Calculated properties

half-Heusler TiCoAs by LDA (remark: without LO-TO splitting) → top optical phonon 300 cm⁻¹
MgZnSn (F-43m) by PET-OMAD-S (machine-learned potential) (remark: without LO-TO splitting) → top optical phonon 195 cm⁻¹
CaZn2P2 (P-3m1) by GGA-PBEsol (remark: without LO-TO splitting) → top optical phonon 300 cm⁻¹
BeZnS2 (P63mc) by GGA-PBEsol (remark: without LO-TO splitting) → top optical phonon 619 cm⁻¹
tantalum tungsten carbide TaWC (P3m1), on the lattice of TaNbC by GGA-PBEsol (remark: without LO-TO splitting) → top optical phonon 643 cm⁻¹
Nb₄CN₂ (I4/mmm) by PET-MAD-S 1.6 (machine-learned potential) (remark: without LO-TO splitting) → top optical phonon 604 cm⁻¹
intermetallic NbRuNiAl (P4mm) by GGA-PBEsol (remark: without LO-TO splitting) → top optical phonon 329 cm⁻¹
barium mercury oxide BaHgO₂ (R3̄m) by PET-OMAD-S (machine-learned potential) (remark: without LO-TO splitting) → top optical phonon 635 cm⁻¹
rock-salt strontium selenide by PET-OMat-S (machine-learned potential) (remark: without LO-TO splitting) → top optical phonon 126 cm⁻¹ [measured: zone-centre TO phonon 141 cm⁻¹]
cubic gallium antimonide by GGA-PBEsol (remark: without LO-TO splitting) → top optical phonon 220 cm⁻¹ [measured: highest zone-centre phonon 226 cm⁻¹ (by Raman scattering, on a bulk sample)]
Ta2VN3 (P-6) by GGA-PBEsol (remark: without LO-TO splitting) → top optical phonon 699 cm⁻¹
galena (lead sulfide), +3.6% biaxial strain in the (001) plane by GGA-PBEsol (remark: without LO-TO splitting) → top optical phonon 75 cm⁻¹ [measured: unstrained PbS (Fm-3m): highest zone-centre phonon 65.04 cm⁻¹ (300 K, zone-centre TO phonon)]